Computed values

PET-OMat-S (machine-learned potential) run on Cu5Mo (No. 8) finished: bulk modulus K = 152 GPa
MACE-MPA-0 (machine-learned potential) run on PbSrSe2 (No. 166) finished: bulk modulus K = 41 GPa
PBE run on ZnAgPt2 (No. 123) finished: bulk modulus K = 163 GPa
r2SCAN run on HgTe (No. 154) finished: bulk modulus K = 14 GPa; vs lab value: HgTe (F-43m): bulk modulus = 43.7 GPa (single crystal, 290 K, from measured single-crystal stiffnesses)
MACE-MPA-0 (machine-learned potential) run on K2Sb2ZrS6 (No. 147) finished: bulk modulus K = 28 GPa
SevenNet-0 (machine-learned potential) run on HfSiC2 (P63mc) finished: bulk modulus K = 191 GPa
MACE-MPA-0+D3(BJ) (machine-learned potential) run on SnGe2SiO8 (No. 65) finished: bulk modulus K = 225 GPa
LDA run on Na3Sb (No. 194), constrained to the Na3As lattice finished: bulk modulus K = 43 GPa
SevenNet-l3i5 (machine-learned potential) run on LaMnZn2 (P4/mmm) finished: bulk modulus K = 55 GPa
PET-MAD-S 1.6 (machine-learned potential) run on K6SbBi (No. 187) finished: bulk modulus K = 12 GPa
r2SCAN run on RhSc (No. 221), constrained to the YRh lattice finished: bulk modulus K = 59 GPa
PBEsol run on rutile-type ZrO2 (No. 136) finished: bulk modulus K = 210 GPa; vs lab value: ZrO2 (ZrO2 type, 7-coordinated, P21/c): bulk modulus = 210 GPa
PBE run on SnSi9 (I-4m2), on the lattice of GeSi9 finished: bulk modulus K = 99 GPa
PBE run on rock-salt ZnO finished: bulk modulus K = 164 GPa; vs lab value: bulk modulus = 194 GPa (powder, 300 K, high-pressure X-ray diffraction)
rigid-ion Morse (force field) run on CaSrGe2O6 (P4/mmm) finished: bulk modulus K = 207 GPa
PBE run on AlCuAsBr (No. 24) finished: bulk modulus K = 27 GPa
PET-OMat-S (machine-learned potential) run on alpha-Ti finished: bulk modulus K = 108 GPa; vs lab value: bulk modulus = 108 GPa (polycrystal, annealed, commercial purity)
PBE run on TiSi (No. 194) finished: bulk modulus K = 107 GPa
PBEsol run on AlGaInN3 (No. 156) finished: bulk modulus K = 168 GPa
PBEsol run on NaLaHf2O6 (P4/mmm) finished: bulk modulus K = 180 GPa
r2SCAN run on TaHf3C4 (No. 221) finished: bulk modulus K = 277 GPa
PET-MAD-S 1.6 (machine-learned potential) run on AlInP2 (No. 156), constrained to the InAlAs2 lattice finished: bulk modulus K = 48 GPa
PBE run on fcc Ir (Fm-3m) finished: bulk modulus K = 349 GPa; vs lab value: bulk modulus = 339 GPa (fcc, high-pressure powder XRD)
PBE run on CsCl-type AlCo finished: bulk modulus K = 180 GPa; vs lab value: bulk modulus = 162 GPa (CsCl type)
PET-OMat-S (machine-learned potential) run on WMoCo6 (P-6m2) finished: bulk modulus K = 242 GPa
PET-OMat-S (machine-learned potential) run on RbCsTeI6 (No. 216) finished: bulk modulus K = 7 GPa
MACE-MPA-0+D3(BJ) (machine-learned potential) run on BaPbZr2O6 (Fm-3m) finished: bulk modulus K = 163 GPa
r2SCAN+rVV10 run on ZnMgGe2O6 (No. 146) finished: bulk modulus K = 195 GPa
PBEsol run on Cu2O (Pn-3m) finished: bulk modulus K = 133 GPa; vs lab value: bulk modulus = 110 GPa (cuprite, low-temperature limit)
PBE run on Ca3GeAs (No. 221) finished: bulk modulus K = 32 GPa
PET-MAD-S 1.6 (machine-learned potential) run on LaScAlN3 (P3m1) finished: bulk modulus K = 166 GPa
PW91 run on AlIn2Lu (No. 123) finished: bulk modulus K = 61 GPa